Compound & Symmetry & System & Functional & Remark & Result & experiment \\
\hline
SiO2 & P6_222, #180 & - & RS-DDH & - & calculated direct band gap 10.20 eV & SiO2 (P42/mnm): optical gap 8.75 eV (single crystal, 290 K, optical absorption threshold) \\
LaAuSe2 & Pc & on the lattice of LaAuS2 & revM06 & doubtful: a control may not isolate what it is meant to, or may not be quite as described & calculated direct band gap 3.591 eV & - \\
InGaAlSb3 & Cm, #8 & -3% [001] uniaxial strain & TPSSh & doubtful: the k-mesh, or the interpolation on it, may be too coarse & calculated direct band gap 0.877 eV & - \\
RbTaF6 & Cmme, #67 & pressure: 2.5 GPa & rVV10 & - & calculated direct band gap 4.510 eV & - \\
C8H10 & P2_1/c, #14 & - & HSE06+D3 & - & calculated direct band gap 5.391 eV & - \\
Hg3BiI3 & Pm, #6 & - & HSE12 & - & calculated direct band gap 0.279 eV & - \\
C10H10Br2O2 & Cc, #9 & - & r2SCAN0 & - & calculated direct band gap 3.667 eV & - \\
B2SbAs & Cm, #8 & +3% [100] uniaxial strain, lateral dimensions fixed & GLLB-SC & - & calculated direct band gap 0.766 eV & - \\
C7H5F2NO & P2_1, #4 & - & DD-r2SCANH & - & calculated direct band gap 6.911 eV & - \\
CS2 & P4_2/mnm, #136 & pressure: 1.5 GPa & SCAN & - & calculated direct band gap 2.821 eV & - \\
LiLu2NbO6 & P2_1/c, #14 & -1.6% biaxial strain parallel to (010) & DFT-PBEsol & - & calculated direct band gap 3.557 eV & - \\
Ba2TlSbO6 & Fm-3m, #225 & -3% biaxial strain parallel to (001) & PBEsol+D3 & doubtful: the gap is so narrow that the bands may be crossed or inverted & calculated direct band gap 0.025 eV & - \\
87R-SiC & R3m & -2.4% biaxial strain in the (11-20) plane & DFT-PBEsol & - & calculated direct band gap 2.951 eV & unstrained SiC (3C, F-43m): smallest direct gap 6.0 eV (298 K) \\
Cs2CeCl6 & P-3m1, #164 & - & hybrid DFT (HSE06) & - & calculated direct band gap 3.397 eV; Voigt–Reuss–Hill shear modulus 4.86 GPa; E_Hill 12.80 GPa; C11 22.43 GPa; C12 8.75 GPa; C13 6.67 GPa & - \\
Cs2PdF3I & Amm2, #38 & - & DFT (LDA) & - & calculated direct band gap 1.079 eV & - \\
InGaAl4Se6 & Cm & +3.38% shear strain between [010] and [001] & DFT (LDA) & - & calculated direct band gap 1.570 eV & - \\